DFT results

formula	symmetry	system	functional	theoretical bandgap energy [eV]	measured
SrInSnH (strontium indium tin hydride)	No. 156	-	TASK	1.15	-
HfCuGa	P63/mmc	-	r2SCAN	0.00	-
RbScSe2 (rubidium scandium selenide)	No. 160	-	HSE06	2.44	-
HfLi2Ag2Hg intermetallic	No. 8	-	HSE06	0.00	-
CdTiAlGa intermetallic	No. 47	SL with (m, n) = (1, 1)	HSE06	0.00	-
NbS2	R3m	-	HISS	0.00	NbS2 (P63/mmc): band gap = 0 eV (a metal, no gap)
MgZnS2 (magnesium zinc sulfide)	No. 156	SL with (m, n) = (3, 3)	r2SCAN	3.03	-
ZnSnO3 (zinc metastannate)	-	nanosheet, two monolayers in the same orientation, oxygen above zinc	BEEF-vdW	0.00	-
Po3Bi2	-	nanosheet, 2L, θ = 180°, Po aligned over a deeper Po atom	TM	0.23	-
AgAuIn4 intermetallic	No. 187	SL with (m, n) = (1, 1)	r2SCAN	0.00	-
Cr2Ga	I4/mmm	-	rSCAN	0.00	-
MgSnSe2 (magnesium tin selenide)	No. 123	SL with (m, n) = (1, 1)	LDA	0.00	-
Ta2WMn intermetallic	No. 123	-	revTPSS	0.00	-
Ta2Mo2CoIrRh2	No. 47	SL with (m, n) = (2, 2)	r2SCAN	0.00	-
NpAlGa intermetallic	No. 191	SL with (m, n) = (1, 1)	HSE06	0.00	-
LiLuPdGe (lithium lutetium palladium germanide)	No. 216	-	DD-PBE0	0.49	-